SrIn2P2 (R-3m); DFT-PBEsol; E_f -0.62 eV atom⁻¹
WIr2Al (P4/mmm, No. 123); PET-MAD-S 1.6 (machine-learned potential); bulk modulus B_0 235 GPa
AgTeCl2F4 (I4/mmm, No. 139); DFT-r2SCAN; density of states N(E) averaged over approximately E_F ± 0.4 eV 0.159 states/eV per atom
Ba2In5Ga3 (P-4m2, No. 115); DFT-r2SCAN; V/N 27.2 Å3/atom
SrMg2Ti2O7 (Imm2, No. 44), V_{O}[0] center (next to 2 Ti), 24-atom supercell; DD-r²SCANH; calculated largest energy gap near the Fermi level 2.384 eV; calculated energy gap between occupied and unoccupied states 1.805 eV
SnGe5Si8 (Cm), neutral Ge vacancy (next to 3 Ge and 1 Si), 42-atom cell; DFT-PBEsol (remark: doubtful: a label or description may not fit the structure that was computed); total magnetic moment per cell 0.185 μB; largest local spin magnetic moment μ_spin 0.031 μB
MgRh2Zn2(100) slab (P4/mbm, No. 127), 6.9 Å thin film; DFT-r2SCAN; density of states N(E) averaged over approximately E_F ± 0.2 eV 0.453 states/eV per atom
Ba2OFAt (C2/m, No. 12); r²SCAN0; calculated largest energy gap near the Fermi level 4.962 eV; calculated energy gap between occupied and unoccupied states 4.962 eV
TiHfCN(110) slab (P4/mmm, No. 123), 8.8 Å thin film; optB88-vdW; work function φ 3.38 eV
Mn3WO6 (R3, No. 146), Au_{Mn} center (site 2 of 3), substitution level 1/12; r²SCAN+rVV10; total magnetic moment per cell 16 μB; largest local spin magnetic moment μ_spin 4.285 μB
Ti4SiCN (Cmc21, No. 36); DFT-r2SCAN; V/N 12.4 Å3/atom
VGa3 (I4/mmm), Sn substituting for Ga (site 2 of 2), 1 in 27; r²SCAN+rVV10; ΔE_sub 1.26 eV
Hf3CSb(100) slab (Cmcm, No. 63), 5.2 Å thin film; MS0; density of states N(E) averaged over approximately E_F ± 0.2 eV 0.849 states/eV per atom
Cs2Ge3Te5(010) slab (C2/m, No. 12), 8.7 Å thin film; AM05; work function φ 3.92 eV
PbZnTe2 (P3m1, No. 156); DFT-r2SCAN; directionally averaged hole effective mass (harmonic mean) 0.262 m_e
Be2BO3F (R-3c, No. 167), N_{O} center, substitution level 1/18; DFT-HSE06; calculated largest energy gap near the Fermi level 3.791 eV; calculated energy gap between occupied and unoccupied states 3.746 eV; total magnetic moment per cell 1 μB; largest local spin magnetic moment μ_spin 0.492 μB
Ta5Si3 (Fmmm), Au substituting for Ta (site 1 of 3), 1 in 20; DFT (LDA); density of states N(E) averaged over approximately E_F ± 0.4 eV 0.407 states/eV per atom
CsCaI3(10-10) slab (R-3c, No. 167), 10.0 Å thin film; DFT-PBEsol; E_vac − E_VBM 6.09 eV
CdSb2 (I4122, No. 98), Pb_{Sb} center, substitution level 1/16; DFT-HSE06 (remark: doubtful: it includes the strain energy of another functional's geometry); ΔE_sub 1.11 eV
InGa5As3Sb3 (Pm, No. 6), In_{As}[0] center (site 3 of 3), 24-site supercell, all Δμ = 0 relative to the elemental phases; SevenNet-0 (machine-learned potential); energy of formation 1.17 eV
Ag3In (I4/mmm, No. 139); DFT-r2SCAN; V/N 18.4 Å3/atom [observed: Ag3In (Pm-3m): volume = 17.79 Å³/atom (diffraction)]
MnFe2Ni (P3m1, No. 156); HSE12s; calculated E_gap 0.00 eV
MgIr2In(110) slab (Fm-3m, No. 225), 6.7 Å thin film; DFT-HSE06; calculated E_gap 0.00 eV
Nb3S4 (P-3m1), Mo substituting for Nb (site 1 of 2), 1 in 12; r²SCAN+D3(BJ); ΔE_sub 1.40 eV
MgFe2O4 (P2/m, No. 10), Ru_{Fe} center, substitution level 1/8; DFT-PBEsol; cell length a 5.112 angstrom; lattice parameter b 3.106 angstrom; c 5.232 angstrom; ⟨d⟩ from the doped site to its 4 NNs 1.955 angstrom; lattice volume change on a per-atom basis 0.498 %
Co3Pd, (0001) thin film, thickness ~8 Å, Ni replacing the outermost Pd atoms; DFT-PBEsol; work function φ 5.08 eV
PbCl3 (Fm-3m, No. 225); GLLB-SC; calculated E_gap 1.11 eV
KBaSb(11-20) slab (P63/mmc, No. 194), 6.0 Å thin film; MS2 (remark: doubtful: it includes the strain energy of another functional's geometry); specific surface energy 0.42 J/m^2
Y6NiIn2 (P-62m), neutral Y interstitial, 27-atom cell, from the pure elements; vdW-DF3-opt1 (remark: doubtful: it includes the strain energy of another functional's geometry); energy of formation 1.40 eV
BaAuZn2Si (I4mm), Al substituting for Zn, 1 in 10; DFT-r2SCAN; density of states N(E) averaged over approximately E_F ± 0.4 eV 0.358 states/eV per atom
GaAl3PAs3 (Amm2, No. 38), Ga_{P}[0] center, 64-atom supercell; DFT-HSE06; calculated energy gap between occupied and unoccupied states 0.602 eV; total magnetic moment per cell 2 μB; largest local spin magnetic moment μ_spin 0.328 μB
V2MoRu3 (P4/mmm, No. 123); DFT-PBEsol; density of states N(E) averaged over approximately E_F ± 0.2 eV 1.043 states/eV per atom; Voigt–Reuss–Hill shear modulus 94.61 GPa; VRH Young's modulus 255.2 GPa; elastic constant C11 404.2 GPa; elastic constant C12 200.4 GPa; elastic constant C13 236.8 GPa